First-principles data

A 2D sheet of Cu2MoSe4 (I-42m) (3L) was studied in rVV10, where its computed energy band gap equals 0.86 eV.

Neutral O in an interstitial position (O_i) in Mg2RhIn3 (Pmma) (cell size N_atoms = 24) was studied in HSE06, where its electronic density of states near the Fermi level (within about 0.4 eV) equals 0.303 states/eV per atom.

delafossite PdCoO2 (R-3m) was studied in LDA (remark: doubtful: the average over energy may be far from the value at the Fermi level itself, and can even change the other way), where its electronic density of states near the Fermi level (within about 0.4 eV) equals 0.348 states/eV per atom.

Within HSEsol, a (110)-oriented film of Pd5Sn (≈9-Å-thick layer, film plane {111} in the underlying cubic frame, outermost Pd exchanged for Ni) is found to have a computed energy band gap of 0.00 eV.

the Rb2AgVSe4(100) surface (Fddd) (7.4 Å thick film) was studied in HISS, where its highest spin moment of any atom equals 2.399 μB.

the CaZn2Sn2(100) surface (I4/mmm) (9.0 Å thick film) was studied in WC (remark: doubtful: it includes the strain energy of another functional's geometry), where its E_surf equals 0.72 J/m².

In the lab, Sr3SiO (Pnma) shows a volume of 25.54 Å³/atom (diffraction). orthorhombic inverse perovskite Sr3SiO was studied in GGA-PBEsol, where its volume equals 24.9 Å³ per atom.

A neutral Se-on-Sc antisite (site 2 of 3) in Sc5AsSe4 (Immm) (30-atom cell, from the pure elements) was studied in LDA (remark: doubtful: it includes the strain energy of another functional's geometry), where its defect formation energy equals 1.95 eV.

Within GFN1-xTB (tight binding), W3Se5S (Cm) (remark: doubtful: it relaxed to a cell whose proportions differ from the given one's by over 8%) is found to have a directional harmonic mean hole mass ⟨1/mh*⟩⁻¹ of 0.702 m_e, a Voigt–Reuss–Hill shear modulus of 39.67 GPa, a Hill-averaged Young's modulus of 96.22 GPa, a maximum zone-centre phonon frequency ω_max of the modelled cell of 387.1 1/cm, an energy of mixing ΔE_mix (reference states: WS2 and WSe2, both in space group R3m) of -10.14 meV per atom and a νH of 0.213.

Within GGA-PBEsol, RuTlTeO6 (P312) is found to have a lattice parameter along the a axis of 5.256 Å, a c lattice constant of 5.094 Å, a density ρ of 7.208 g/cc, a mean nearest-neighbour distance of 2.020 Å and a minimum interatomic distance of 1.961 Å.

In experiments on GaAl2N3 (alloy, P63mc), the band gap is 4.87 eV (film, optical transmittance and reflectance). Within HSEsol, GaAl2N3 (C2/m) is found to have a computed minimum direct band gap of 4.871 eV.

Within GGA-PBEsol, a sheet of SnGe5S4Se8 is found to have an E_vac − E_CBM of 5.63 eV.

Experimentally, V5Si3 (I4/mcm) has a volume of 13.21 Å³/atom (diffraction). V5Si3 (I4/mcm) was studied in GGA-PBEsol, where its volume equals 12.7 Å³ per atom.

Within GGA-PBEsol, the NbRhNi(100) surface (Amm2) (9.6 Å thick film) is found to have a work function of 4.52 eV.

Ta2Re3W2 (Cm) was studied in PET-OMAD-S (machine-learned potential), where its polycrystalline shear wave velocity equals 2.366 km/s and its elastic-constant Debye temperature TD equals 315.7 K.

Cd substituting for Cu in Li5CuO4 (C2/m) (1 in 7) was studied in r²SCAN, where its substitution energy E_sub equals 0.84 eV.

Substitutional P on the C site (PC) (site 4 of 6) in Sn3Si5C6Ge2 (P1) (substituted fraction x = 1/12) was studied in GGA-PBEsol (remark: doubtful: the cells may differ in a second way, such as a distortion that only some of them made, so their differences needn't come from the stated change), where its substitution energy E_sub equals 0.20 eV.

Within HSE06, the (010) surface of MgMnZn6 (Amm2) (4.1 Å film) is found to have a net magnetization of 0.57 μB per atom.

Zr6PdTe2 (P-62m) was studied in GGA-PBEsol, where its ΔEf equals -0.67 eV per atom.

Within GGA-PBEsol, Pt6Cu2Zn (Fmmm) is found to have a volume of 14.0 Å³ per atom.

Rh5Cu (P4/mmm) was studied in MS-PBEl (remark: doubtful: it includes the strain energy of another functional's geometry), where its ΔEf equals 0.04 eV per atom.

Within optB88-vdW, a neutral Mo vacancy (VMo) in TiMoAlC (P6_3mc) (cell size N_atoms = 32) is found to have an electronic density of states near the Fermi level (within about 0.4 eV) of 0.462 states/eV per atom.

CaWO4 (I4_1/a) was studied in GAM, where its computed width of the largest electronic gap close to EF equals 4.144 eV and its computed E_LUMO − E_HOMO equals 4.144 eV.

Within r²SCAN, Mn6Rh5Pd (Cmmm) is found to have a compression modulus of 168 GPa.